DFT results

[r²SCAN] titanium vanadium tungsten silicide TiV4WSi2 (space group P-4m2): ΔHf = -0.43 eV per atom
[r²SCAN] nickel beryllium silicide Ni3BeSi4 (space group R-3m): ΔHf = -0.43 eV per atom
[r2SCAN+rVV10] zinc-blende AlAs (space group F-43m): ΔHf = -0.61 eV per atom; vs experiment: formation enthalpy = -27.8 kcal/mol (298 K)
[r²SCAN] titanium niobium oxide Ti4NbO5 (space group P4/mmm): ΔHf = -2.58 eV per atom
[r2SCAN+rVV10] AlCdSbSe (space group R3m): ΔHf = -0.51 eV per atom
[r2SCAN+rVV10] platinum indium selenide Pt2InSe3 (space group P-3m1): ΔHf = -0.51 eV per atom
[r2SCAN+U] lithium copper oxide Li5CuO3 (space group Imm2): ΔHf = -1.71 eV per atom
[LDA] Er-Mg-Hg compound Er3MgHg4 (space group Im-3m): ΔHf = -0.58 eV per atom
[r²SCAN] Al4Si3O12 (space group Pnma): ΔHf = -3.04 eV per atom
[r²SCAN] V-Ru-Ir compound VRuIr6 (space group Immm): ΔHf = -0.25 eV per atom
[r²SCAN] BeSi4S9 (space group P42/mnm): ΔHf = -0.80 eV per atom
[r2SCAN+rVV10] sodium magnesium indium telluride Na2MgIn3Te6 (space group R-3m): ΔHf = -0.66 eV per atom
[revTPSS] ReB2-type manganese diboride: ΔHf = -0.39 eV per atom; vs experiment: MnB2 (P6/mmm): formation enthalpy = -63.4 kJ/mol (at 298 K, by high-temperature solution calorimetry)
[HSE06+D3] PdS2 (space group R-3m): ΔHf = -0.16 eV per atom; vs experiment: PdS2 (Pbca): formation enthalpy = -19.4 kcal/mol (298 K)
[r2SCAN+rVV10] ordered ZnAs0.5P0.5 (space group P212121): ΔHf = -0.21 eV per atom
[vdW-DF3-opt2] zinc-blende calcium monosulfide: ΔHf = -1.97 eV per atom; vs experiment: CaS (Fm-3m): formation enthalpy = -474.88 kJ/mol